First-principles data

Formula & Symmetry & Case & Method & Remark & Result & experiment \\
\hline
LaPdMnGe2 & I-4m2 & - & hybrid DFT (HSE06) & without LO-TO splitting & highest phonon wavenumber at q = 0 (without LO–TO splitting) 230 cm-1 & - \\
AgNCO & Cmcm & under biaxial strain of +1% in the (100) plane & r²SCAN+D3(BJ) & - & largest O–ligand distance in the first coordination shell 1.229 Å & - \\
Al3P2Sb & P3m1 & - & r²SCAN0 & - & calculated minimum direct energy gap 2.424 eV & - \\
Ti2WZn & Fm-3m & - & PET-OMat-S (machine-learned potential) & - & G_VRH 39.59 GPa; Hill Young's modulus EH 108.7 GPa; c11 200.2 GPa; c12 104.3 GPa; c13 122.4 GPa; c33 182.5 GPa & - \\
RaPbSeO6 & P312 & - & PET-MAD-S 1.6 (machine-learned potential) & without LO-TO splitting & highest phonon wavenumber at q = 0 (without LO–TO splitting) 639 cm-1 & - \\
Cd5S2Se2Te & I-4m2 & - & Stillinger-Weber (force field) & - & lowest zone-centre optic mode frequency (negative when imaginary) 53.21 cm-1 & - \\
RbVOBr4 & C2 & - & SOGGA & doubtful & orientationally averaged effective hole mass (harmonic average) 3.990 m0 & - \\
Al4Sn2TeS & I-4 & - & DFT (PBEsol) & doubtful & orientationally averaged effective hole mass (harmonic average) 0.505 m0 & - \\
CaAgBi & F-43m & - & WC & - & volume 26.9 Å^3/atom & - \\
ordered Sc0.5Al0.5N & C2/m & uniaxially strained by +1% along [100] & B3PW91 & - & calculated electronic band gap 2.22 eV & - \\
HfMn3P2 & I4mm & with the lattice vectors of HfTi3P2 & hybrid DFT (HSE06) & - & DOS near EF (about ±0.2 eV) 0.260 states/eV per atom; spin polarization around the Fermi energy 0.40 %; largest local magnetic moment (spin contribution) 4.137 μ_B & - \\
Sn2Ge3 & R3m & - & rev-vdW-DF2 & - & volume 28.6 Å^3/atom & - \\
AgCd2AlTe4 & I-42m & - & DFT (PBEsol) & without LO-TO splitting & highest phonon wavenumber at q = 0 (without LO–TO splitting) 296 cm-1 & - \\
Au2Bi2O2SSe & P4mm & - & HSE06+D3(BJ) & - & calculated minimum direct energy gap 1.273 eV; orientationally averaged effective hole mass (harmonic average) 0.363 m0 & - \\
ScInN & R-3m & - & hybrid DFT (HSE06) & - & enthalpy of formation -0.98 eV/atom & - \\
VRhCo4 & F-43m & - & MACE-MPA-0 (machine-learned potential) & - & bulk modulus 226 GPa & - \\
PtAu3 & P4/mmm & - & DFT (r2SCAN) & - & lattice constant a 2.903 Å; lattice parameter c 8.047 Å; density ρ 19.25 g/cm^3; average nearest-neighbour interatomic distance 2.854 Å & - \\
monoclinic tungsten diphosphide & - & - & DFT (r2SCAN) & - & bulk modulus 200 GPa & WP2 (Cmc21): bulk modulus 234 GPa (equation-of-state fit to compression data) \\
HfRu2Ge & Fm-3m & - & PET-OMAD-S (machine-learned potential) & - & volume 14.8 Å^3/atom & - \\
Pt2S2SeTe & Pm & [010]–[100] shear strain: +1.5% & DFT (LDA) & - & DOS near EF (about ±0.2 eV) 0.250 states/eV per atom & - \\
LiScC & F-43m & +1% uniaxial strain along [111] & DFT (PBEsol) & - & energy relative to the unstrained structure 0.415 meV atom⁻¹; uniaxial stress σ (positive in tension) 1.226 GPa & - \\
ScInSe2O6F2 & Pm & - & DFT (r2SCAN) & - & calculated electronic band gap 4.13 eV & - \\
silicon dioxide & C2 & uniaxially strained by +1.5% along [100] & PBE0 & - & calculated minimum direct energy gap 8.295 eV & unstrained SiO2 (P42/mnm): optical gap 8.75 eV (single crystal, 290 K, optical absorption threshold) \\
Sn4PbS2Se3 & Imm2 & - & HISS & - & volume 27.2 Å^3/atom & - \\
Lu2BiSbO6 & R3 & - & DFT (r2SCAN) & - & calculated minimum direct energy gap 3.801 eV & - \\
Fe2AlGa3O8 & R-3m & - & DFT (PBEsol) & not the ground state & volume 10.3 Å^3/atom & - \\
Ge2Nb2O7 & C2/m & - & hybrid DFT (HSE06) & - & enthalpy of formation -2.05 eV/atom & - \\
Na2Li2Zn2SeS3 & Cm & - & DFT (PBEsol) & - & bulk modulus 41 GPa & - \\
Li3PSSe3 & Cm & - & GW (G0W0@HSE06) & - & calculated minimum direct energy gap 4.094 eV & - \\
MgZr2Rh & P4mm & - & DFT (PBEsol) & - & DOS near EF (about ±0.2 eV) 0.494 states/eV per atom; mean carrier speed at the Fermi energy 4.026 10⁵ m/s & - \\
YSeCl & F-43m & with the lattice vectors of LaSeCl & GW (G0W0@PBE) & - & strong-absorption onset (α = 10 μm⁻¹) 4.329 eV; optical reflectance for 589 nm light 15.34 %; RI at 589 nm 2.288; optical extinction coefficient at a wavelength of 589 nm 0.000; RI at 193 nm 1.727; optical extinction coefficient at a wavelength of 193 nm 1.960 & - \\
TiTa2NbC2 & Pm & - & DFT (LDA) & - & DOS near EF (about ±0.2 eV) 0.691 states/eV per atom & - \\